Calculated properties

Task: estimate the DFT (PBEsol) result for trigonal GaAl2P2As (space group P3m1).
Answer: hole mass (harmonic mean over directions) 0.214 m_e

Task: estimate the DFT (PBEsol) result for wurtzite MgSe.
Answer: hole mass (harmonic mean over directions) 0.483 m_e

Q: What does DFT (PBE) give for tetragonal Al2PAs (space group P-4m2) (+2% biaxial strain parallel to (001), zero out-of-plane strain)?
A: The hole mass (harmonic mean over directions) is 0.264 m_e, the energy relative to the unstrained cell is 8.955 meV/atom and the mean in-plane stress, positive in tension is 3.101 GPa.

Task: estimate the r2SCAN meta-GGA result for trigonal Al3PAs2 (space group P3m1) (+2% biaxial strain parallel to (10-10), zero out-of-plane strain).
Answer: hole mass (harmonic mean over directions) 0.298 m_e

Q: What does GFN1-xTB (tight binding) give for orthorhombic B3PN2 (space group Imm2) (remark: doubtful)?
A: The hole mass (harmonic mean over directions) is 0.474 m_e.

Task: estimate the r2SCAN meta-GGA result for GaBP2 (space group P3m1).
Answer: hole mass (harmonic mean over directions) 0.320 m_e

Measurements on unstrained GaP (sphalerite, F-43m) find a hole mass of 0.67 m_e.
Q: What does DFT (PBE) give for 3C-GaP ((001) in-plane biaxial strain of +0.5%)?
A: The hole mass (harmonic mean over directions) is 0.211 m_e.

Task: estimate the MS2 result for cubic BAs (space group F-43m) ((111) in-plane biaxial strain of +1.6%).
Answer: hole mass (harmonic mean over directions) 0.255 m_e, energy relative to the unstrained cell 7.820 meV/atom and mean in-plane stress, positive in tension 5.880 GPa

Q: What does PBE+D3(BJ) give for orthorhombic B3P2N (space group Imm2)?
A: The hole mass (harmonic mean over directions) is 0.290 m_e and the energy of mixing from BP and BN in the F-43m structure is 327.0 meV/atom.

When CaMg2Bi2 (P-3m1) at ambient pressure is measured, the hole mass is 0.46 m_e (single crystal, density-of-states mass from room-temperature Seebeck and Hall data).
Task: estimate the DFT-LDA result for CaMg2Bi2 (space group P-3m1) (at 2 GPa).
Answer: hole mass (harmonic mean over directions) 0.132 m_e

Task: estimate the PBE+D3(BJ) result for rock salt MgS (remark: doubtful).
Answer: hole mass (harmonic mean over directions) 0.506 m_e

In the lab, InP (F-43m) shows a hole mass of 0.64 m_e (weighted average).
Q: What does DFT (PBE) give for zinc blende InP (space group F-43m)?
A: The hole mass (harmonic mean over directions) is 0.095 m_e.

Task: estimate the DFT-LDA result for tetragonal GaAlP2 (space group P-4m2) ((110) in-plane biaxial strain of +1.2%).
Answer: hole mass (harmonic mean over directions) 0.263 m_e, energy relative to the unstrained cell 2.322 meV/atom and mean in-plane stress, positive in tension 1.594 GPa

Q: What does r2SCAN meta-GGA give for MgIn2GeN4 (space group I-4)?
A: The hole mass (harmonic mean over directions) is 0.397 m_e.

Task: estimate the optB88-vdW result for Ga2AlN3 (space group I-4m2).
Answer: hole mass (harmonic mean over directions) 0.460 m_e

Task: estimate the DFT (PBEsol) result for cubic AlB3N4 (space group P-43m).
Answer: hole mass (harmonic mean over directions) 0.655 m_e, shear modulus (Hill average) 243.9 GPa, Young's modulus (Hill average) 582.1 GPa, elastic constant C11 559.7 GPa and elastic constant C12 194.2 GPa

Experiment gives ZnS (F-43m) a Young's modulus of 74 GPa (polycrystal, CVD, treated at high temperature and pressure). Experiment gives unstrained ZnS (F-43m) a Poisson's ratio of 0.32 (polycrystal, 298 K, multispectral grade, vapor deposited). Experiment gives unstrained ZnS (cubic, F-43m) a shear modulus of 33 GPa (293 K, polycrystal average from single-crystal data). Experiment gives unstrained ZnS (zincblende, F-43m) a hole mass of 0.59 m_e (300 K).
Task: estimate the DFT (PBEsol) result for zinc blende ZnS ((001) in-plane biaxial strain of +1.6%).
Answer: hole mass (harmonic mean over directions) 0.350 m_e, shear modulus (Hill average) 34.43 GPa, Young's modulus (Hill average) 89.69 GPa, energy relative to the unstrained cell 2.226 meV/atom and Poisson's ratio (Hill average) 0.303

Task: estimate the DFT (PBEsol) result for cubic Rb2Se ((001) in-plane biaxial strain of +2.4%) (remark: doubtful).
Answer: hole mass (harmonic mean over directions) 2.317 m_e

Q: What does DFT (PBE) give for 3R-ScCuO2 (remark: doubtful)?
A: The hole mass (harmonic mean over directions) is 0.972 m_e.

Q: What does DFT (PBE) give for trigonal K2PdC2 (space group P-3m1) (ε_[0001] = +1.5%, uniaxial) (remark: doubtful)?
A: The hole mass (harmonic mean over directions) is 0.786 m_e.

Task: estimate the DFT (PBE) result for half-Heusler HfPtGe (space group F-43m) (+2.4% uniaxial strain along [001]).
Answer: hole mass (harmonic mean over directions) 0.309 m_e

Q: What does LDA (VWN) give for hexagonal La2O2S (space group P-3m1) (under 16 GPa)?
A: The hole mass (harmonic mean over directions) is 1.554 m_e.

When CaO (Fm-3m) is measured, the shear modulus is 81.4 GPa (rock salt, 298 K, Hill average of single-crystal constants, ultrasonic pulse), the Young's modulus is 200 GPa (ceramic), the C11 is 223 GPa (NaCl type, single crystal, 298 K) and the C12 is 59 GPa (NaCl type, single crystal, 298 K, adiabatic).
Q: What does DFT (PBE) give for rock salt CaO (space group Fm-3m)?
A: The hole mass (harmonic mean over directions) is 0.859 m_e, the shear modulus (Hill average) is 74.47 GPa, the Young's modulus (Hill average) is 181.1 GPa, the elastic constant C11 is 203.0 GPa and the elastic constant C12 is 57.65 GPa.

Q: What does TASK give for rhombohedral MgGeO2 (space group R-3m)?
A: The hole mass (harmonic mean over directions) is 0.638 m_e.